Computed values

PET-MAD-S 1.6 (machine-learned potential) run on TaNbP2 (Imm2) (remark: without LO-TO splitting) finished: highest optical phonon frequency at Γ = 366 1/cm
GGA-PBE run on Al1 Ga1 P1 Sb1, film with its surfaces parallel to the (11-20) planes, thickness ≈ 8 Å, indices referred to the ordered cell, N substituted for the outermost Sb finished: IP = 5.24 eV
GGA-PBEsol run on monoclinic O9 Pb3 Ti2 Zr1 (Cm), neutral Ti vacancy (6-fold site), 30-atom supercell, referenced to the pure elements finished: defect formation enthalpy ΔH_f = 12.13 eV
PBEsol+D3(BJ) run on Cu3Au-type Ag3In, neutral interstitial H, In-rich limit, 32-atom supercell (remark: doubtful: it includes the strain energy of another functional's geometry) finished: defect formation enthalpy ΔH_f = 0.61 eV
GGA-PBE run on monoclinic Hf2 O2 S1 Te1 (P2_1) (remark: doubtful: it includes the strain energy of another functional's geometry) finished: formation energy per atom = -2.24 eV atom⁻¹
r2SCAN+D3(BJ) run on InGaSe2 (R3m), sheet, 4 layers finished: cleavage energy E_cl = 0.28 J m-2
GGA-PBE run on MgLiP (P-62m), (10-10) surface, 5.7 Å film finished: average nearest-neighbor distance = 2.481 Å, height difference between the highest and lowest nuclei in the film = 4.134 Å, shortest nearest-neighbor distance = 2.431 Å
GGA-PBE run on orthorhombic C1 Hf2 N2 Zr1 (Imm2) finished: density of states within about 0.4 eV of the Fermi energy = 0.252 states/eV per atom
PET-OMat-S (machine-learned potential) run on O3-type NaCrS2 (R-3m), Br substituting for S, 1 in 14 finished: substitutional energy = 0.32 eV
PET-OMAD-S (machine-learned potential) run on wurtzite AlN (P63mc), (10-10) surface, 10.8 Å film finished: γ_surf = 2.26 J m-2
GGA-PBEsol run on PtNiGeSi (Pmn21), (100) surface, 7.0 Å film finished: E_vac − E_F = 4.85 eV
r²SCAN run on SnSi2Ge3 (P3m1), (11-20) surface, 6.1 Å film, hydrogen-capped finished: IP = 4.83 eV
HSE06@PBE run on monoclinic S2 Zr1 (P2_1/c), (0 0 1) facet, thickness t = 9.3 Å finished: IP = 5.86 eV; vs lab value: S2 Zr1 (P-3m1): ionisation energy = 6.9 eV (single crystal, (001) face, photoemission threshold)
WC run on CdFeBr4, sheet finished: maximum site-projected spin moment = 3.512 μ_B
LDA run on GeSi3O8 (C2), neutral Ge-on-Si antisite (site 1 of 2), 24-atom cell finished: mean radial shift ⟨Δr⟩ of the defect's first neighbours (negative if inward) = 0.118 Å, maximum host-atom displacement = 0.143 Å
r²SCAN run on monoclinic Ir1 Pt1 Si4 Ti2 (Pm), Hf substitutional on Ti (site 2 of 2), 1/8 substitution finished: density of states within about 0.4 eV of the Fermi energy = 0.400 states/eV per atom
r2SCAN+D4 run on trigonal Cd3 Hg1 S3 Se1 (P3m1) (remark: doubtful: it includes the strain energy of another functional's geometry) finished: formation energy per atom = -0.65 eV atom⁻¹
GGA-PBEsol run on WS2, neutral W vacancy in a sheet, 36-atom cell finished: IP = 5.66 eV
GGA-PBEsol run on vacancy-ordered double perovskite Rb2PtI6, Se substitutional on I, 1/24 substitution (remark: doubtful: the moment doesn't fit the electron count, so bands are partly filled on this k-mesh) finished: net μ_spin per cell = 1.153 μ_B, maximum site-projected spin moment = 0.470 μ_B
r2SCAN+SOC run on cubic Li1 Pd2 Sn1 (Fm-3m), Au substitutional on Li, 1/8 substitution finished: density of states within about 0.4 eV of the Fermi energy = 0.389 states/eV per atom
r²SCAN run on alpha-Ti, substitutional Ta atom, 1/36 substitution finished: substitutional energy = 0.36 eV
rSCAN run on wurtzite InN (P63mc), (10-10) surface, 12.4 Å film (remark: doubtful: it includes the strain energy of another functional's geometry) finished: γ_surf = 1.38 J m-2
revPBE run on Se2 Ta1, Sb substitutional on Ta in a sheet, dopant: Sb, 8.33% finished: density of states within about 0.4 eV of the Fermi energy = 0.506 states/eV per atom
GGA-PBEsol run on orthorhombic As2 Ge2 O1 (Cmc2_1) finished: ρ = 4.931 g/cm³, average nearest-neighbor distance = 2.073 Å, unit-cell parameter a = 10.64 Å, cell length b = 6.388 Å, c-axis length = 6.165 Å, mean nearest-neighbor distance d_NN(Ge) = 1.819 Å